{"compound": "β-Sn", "space_group": "I41/amd, #141", "system": "(110) slab, 16.5 Å slab", "method": "DFT (LDA)", "remark": "doubtful: the k-mesh, or the interpolation on it, may be too coarse", "density of states within about 0.2 eV of the Fermi level [states/eV per atom]": 0.575}
{"compound": "Co", "space_group": "Fm-3m", "method": "DFT (LDA)", "density of states within about 0.2 eV of the Fermi level [states/eV per atom]": 1.250, "mean Fermi velocity [10⁵ m/s]": 3.476, "spin polarisation near the Fermi level [%]": -63.90, "largest spin moment on one atom [μB]": 1.511, "experiment": "Co (cubic close-packed (fcc), nanocrystalline, Fm-3m): ordered moment = 1.8 μB (film, 21.6 nm, for Co, 300 K, SQUID magnetometry)"}
{"compound": "orthorhombic SnTi3", "method": "r2SCAN+rVV10", "density of states within about 0.2 eV of the Fermi level [states/eV per atom]": 0.842}
{"compound": "orthorhombic NiFeB2", "space_group": "Pmn21, #31", "system": "(010) slab, 15.6 Å slab", "method": "DFT-PBEsol", "remark": "doubtful", "density of states within about 0.2 eV of the Fermi level [states/eV per atom]": 0.656}
{"compound": "monoclinic RhRu", "space_group": "C2, #5", "system": "(100) slab, 9.1 Å slab", "method": "DFT (LDA)", "density of states within about 0.2 eV of the Fermi level [states/eV per atom]": 1.248}
{"compound": "cubic PdZnMg2", "space_group": "Fm-3m, #225", "method": "rev-vdW-DF2", "density of states within about 0.2 eV of the Fermi level [states/eV per atom]": 0.307, "mean Fermi velocity [10⁵ m/s]": 11.12}
{"compound": "bcc Fe", "space_group": "Im-3m", "system": "(001) surface, 8.5 Å film", "method": "DFT-PBE", "density of states within about 0.2 eV of the Fermi level [states/eV per atom]": 1.154, "spin polarisation near the Fermi level [%]": -39.87, "largest spin moment on one atom [μB]": 2.955}
{"compound": "Ti2HfCN2", "space_group": "I4/mmm", "method": "DFT-PBEsol", "density of states within about 0.2 eV of the Fermi level [states/eV per atom]": 0.363, "shear modulus (Hill average) [GPa]": 197.4, "Young's modulus (Hill average) [GPa]": 478.0, "elastic constant C11 [GPa]": 509.6, "elastic constant C12 [GPa]": 170.2, "elastic constant C13 [GPa]": 117.6}
{"compound": "hexagonal TaSe2", "space_group": "P63/mmc, #194", "system": "2D slab, N = 3 layers", "method": "DFT (LDA)", "density of states within about 0.2 eV of the Fermi level [states/eV per atom]": 0.801}
{"compound": "trigonal ordered Sn0.25Ge0.75", "space_group": "P3m1, #156", "method": "PBEsol+D3(BJ)", "density of states within about 0.2 eV of the Fermi level [states/eV per atom]": 0.089}
{"compound": "rhombohedral CoMnS2", "space_group": "R-3m, #166", "method": "DFT-PBE", "density of states within about 0.2 eV of the Fermi level [states/eV per atom]": 0.506, "mean Fermi velocity [10⁵ m/s]": 4.394, "spin polarisation near the Fermi level [%]": 11.86, "largest spin moment on one atom [μB]": 3.911}
{"compound": "Ta3Ge4Si2", "space_group": "C222", "system": "(001) surface, 20.0 Å film", "method": "DFT (LDA)", "density of states within about 0.2 eV of the Fermi level [states/eV per atom]": 0.557}
{"compound": "tetragonal Pb2Pd", "space_group": "I4/mcm, #140", "system": "(101) slab, 11.1 Å slab", "method": "DFT-PBE", "density of states within about 0.2 eV of the Fermi level [states/eV per atom]": 0.476}
{"compound": "fcc Cu", "method": "DFT (r2SCAN)", "density of states within about 0.2 eV of the Fermi level [states/eV per atom]": 0.290, "mean Fermi velocity [10⁵ m/s]": 11.41}
{"compound": "hexagonal NbTa2P3", "space_group": "P-62m, #189", "system": "(10-10) slab, 4.9 Å slab", "method": "DFT-PBEsol", "density of states within about 0.2 eV of the Fermi level [states/eV per atom]": 0.925}
{"compound": "fcc Pd", "system": "(110) slab, 12.5 Å slab", "method": "DFT-PBE", "remark": "doubtful", "density of states within about 0.2 eV of the Fermi level [states/eV per atom]": 2.309}